r2SCAN predicts that m-ZrO2 has a theoretical electronic band gap of 4.2 eV. In the lab, it shows a band gap of 5.5 eV. mTASK gives HfZrO4 [#65] (at 3 GPa) a theoretical electronic band gap of 5.2 eV. PBEsol gives GeSi2 [C2/m] a theoretical electronic band gap of 0.4 eV. TASK gives KAgSe [#129] (+5.4% shear strain between [001] and [110]) a theoretical electronic band gap of 2.0 eV. Hartree-Fock predicts that InSbSe3 [#36] (+1.5% uniaxial strain along [100]) has a theoretical electronic band gap of 5.4 eV. Experiment gives unstrained InSbSe3 (Pnma) a band gap of 0.92 eV (optical measurement). SCAN predicts that IrSi [P4/nmm] has a theoretical electronic band gap of 0.0 eV. TPSS predicts that Hg5S4Se [#160] has a theoretical electronic band gap of 0.0 eV. PBEsol gives Cd2Hg4Se5S [#8] a theoretical electronic band gap of 0.0 eV. HSE06 gives hexagonal BN a theoretical electronic band gap of 5.5 eV. Measurements on it find a band gap of 6.4 eV (hexagonal, approximate). DD-r2SCANH predicts that magnesite (MgCO3) has a theoretical electronic band gap of 9.5 eV. DD-r2SCANH gives Sr2YAuO6 [Fm-3m] a theoretical electronic band gap of 4.1 eV. LDA predicts that GaAlAsSb [#25] has a theoretical electronic band gap of 0.2 eV.